1. tetragonal CuAlSnS4 (space group I-4, No. 82): PBEsol electron effective mass m* 0.22 m₀
2. monoclinic Cs2Al2N2S (space group C2/m, No. 12): mBJ electron effective mass m* 0.56 m₀
3. hexagonal Hf2InN (space group P6_3/mmc, No. 194), +3% biaxial strain in the (11-20) plane: PBEsol (remark: without LO-TO splitting) highest optical phonon frequency at Γ 543 cm^-1
4. monoclinic HZO (space group P2_1/m, No. 11): DD-r²SCANH calculated minimum direct energy gap 6.840 eV
5. tetragonal BaAuAlGe2 (space group I4mm, No. 107): MACE-MPA-0 (machine-learned potential) lowest ω_opt(Γ) (< 0 if imaginary) 65.91 cm^-1
6. rhombohedral PtTe (space group R-3m, No. 166): LDA density of states within about 0.2 eV of the Fermi energy 0.459 states/eV per atom, ⟨v_F⟩ 8.309 10⁵ m/s
7. monoclinic Sc2ZrPdPt2 (space group C2/c, No. 15), -1% biaxial strain in the (001) plane: SevenNet-0 (machine-learned potential) lowest ω_opt(Γ) (< 0 if imaginary) -45.77 cm^-1
8. 1T-HfS2 (space group P-3m1), +0.75% biaxial strain in the (0001) plane: PBE0 calculated electronic band gap 2.7 eV [expt.: unstrained HfS2 (P-3m1): band gap 1.96 eV]
9. zinc blende mercury selenide (space group F-43m, No. 216), +2% biaxial strain in the (110) plane: TPSSh average in-plane stress (σ_xx + σ_yy)/2 (tensile > 0) 1.442 GPa
10. tetragonal HfZrVNi (space group P4mm, No. 99): BEEF-vdW magnetic moment per atom 0.2 μ_B/atom
11. monoclinic SrCaGe2TeS3 (space group Pm, No. 6): MS-B86bl heat of formation -1.0 eV per atom
12. post-perovskite calcium stannate, +2% uniaxial strain along [100]: HSE06 calculated minimum direct energy gap 4.104 eV
13. rhombohedral VMoF6 (space group R-3, No. 148), +0.75% uniaxial strain along [11-20]: HISS mean atomic volume 14 Å³ per atom
14. K3InBr4 (space group I4/mmm), +1.2% biaxial strain in the (001) plane: LDA calculated electronic band gap 2.1 eV
15. tetragonal Cd3ZnO4 (space group I4/mmm, No. 139): WC calculated electronic band gap 0.0 eV [expt.: Cd3ZnO4 (alloy, Fm-3m): optical gap 2.8 eV]
16. monoclinic SrZnTeO5 (space group C2/c, No. 15): PBEsol heat of formation -1.8 eV per atom
17. orthorhombic HfNbW2C4 (space group Cmmm, No. 65): optB88-vdW density of states within about 0.2 eV of the Fermi energy 0.360 states/eV per atom
18. cubic TiNiSb (space group F-43m, No. 216): r²SCAN density of states within about 0.2 eV of the Fermi energy 0.999 states/eV per atom, ⟨v_F⟩ 2.666 10⁵ m/s, isotropically averaged Drude plasma energy 3.631 eV, direction-averaged ρλ 11.43 10⁻¹⁶ Ω m²
19. trigonal InGa2N2As (space group P3m1, No. 156), +2.4% biaxial strain in the (10-10) plane: HISS mean atomic volume 16 Å³ per atom
20. hexagonal gadolinium oxysulfide: LDA magnetic moment per atom 2.8 μ_B/atom
21. orthorhombic ZrSn2C3 (space group Imm2, No. 44): HSE06 calculated electronic band gap 1.9 eV
22. monoclinic BaSrCdB2O6 (space group Cm, No. 8): HISS calculated electronic band gap 5.9 eV
23. infinite-layer SrCuO2 (space group P4/mmm, No. 123): PBEsol density of states within about 0.2 eV of the Fermi energy 0.178 states/eV per atom, ⟨v_F⟩ 6.761 10⁵ m/s
24. tetragonal aluminum phosphide (space group P4_2/mnm, No. 136): r²SCAN (remark: without LO-TO splitting) highest optical phonon frequency at Γ 468 cm^-1